DFT results

Q: What does PBE give for Fe13Co3 (P4/mmm, #123)?
A: The net magnetic moment μ is 2.2 Bohr magnetons per atom.

Q: What does MACE-MPA-0+D3(BJ) (machine-learned potential) give for hexagonal cadmium telluride ([0001] axis strained uniaxially by -1.5%)?
A: The energy relative to the unstrained structure is 1.221 meV atom⁻¹ and the longitudinal stress in uniaxial tension (+) or compression (−) is -0.732 GPa.

Q: What does HSE03 give for GeSSe (Pc)?
A: The calculated band gap is 2.1 eV.

Q: What does r²SCANh give for La2ScAlO6 (P21/c)?
A: The calculated direct gap Eg,dir is 5.948 eV.

Task: estimate the vdW-DF2 result for LiScF4 (R-3m) (remark: doubtful).
Answer: conduction-band effective mass 7.78 mₑ

Task: estimate the PBEsol result for wurtzite GaN (P63mc) (+1.2% biaxial strain in the (11-20) plane).
Answer: energy relative to the unstrained structure 3.244 meV atom⁻¹

Q: What does HSE06@PBE give for Sn4Ge4Te9S3 (P1, #1) ([100] axis strained uniaxially by -1.5%)?
A: The calculated direct gap Eg,dir is 0.859 eV.

In experiments on unstrained NaMnO2 (C2/m), the ordered moment is 2.92 μB (for Mn).
Q: What does HSE06 give for sodium manganese dioxide (NaMnO2) (C2/m, #12) (in the NaNiO2 lattice) (remark: doubtful: differences from other cells or methods may come from unequal k-meshes, smearings or other settings)?
A: The largest local spin magnetic moment μ_spin is 3.322 μB.

Q: What does MACE-MPA-0 (machine-learned potential) give for GdLuO3 (P3m1, #156)?
A: The c44 is 74.90 GPa, the isotropic Poisson ratio (VRH) is 0.389, the polycrystalline P-wave velocity is 4.642 km/s, the shear sound speed (polycrystalline) is 1.982 km/s and the Debye temperature ΘD from the average sound velocity is 279.9 K.

Q: What does PBEsol give for TiNbGe2 (Amm2)?
A: The longest Ti–X distance (X = first-shell neighbor) is 3.058 Å.

Q: What does optB88-vdW give for Na2SO4 (Cmcm)?
A: The conduction-band effective mass is 0.53 mₑ.

Measurements on SiO2 (C2221) find a volume of 15.08 Å³/atom (diffraction).
Task: estimate the LDA result for silicon dioxide (SiO2) (C222_1, #20).
Answer: cell volume per atom 15 Å^3/atom

Q: What does PET-OMAD-S+D3(BJ) (machine-learned potential) give for Al4P3As (R3m, #160)?
A: The cell volume per atom is 21 Å^3/atom.

Task: estimate the PET-OMat-S (machine-learned potential) result for FePO4 (Cmcm) (+1% biaxial strain in the (001) plane).
Answer: energy relative to the unstrained structure 1.888 meV atom⁻¹ and average in-plane stress (tensile positive) 2.640 GPa

Task: estimate the r2SCAN result for Ta3VO10 (Pm) (-2% uniaxial strain along [100]).
Answer: longest V–X distance (X = first-shell neighbor) 1.735 Å and mean ε_trans 0.379 %

Q: What does PBEsol give for AgCuAs2S2 (Pmc2_1, #26) ([100] axis strained uniaxially by -0.8%)?
A: The cell volume per atom is 21 Å^3/atom.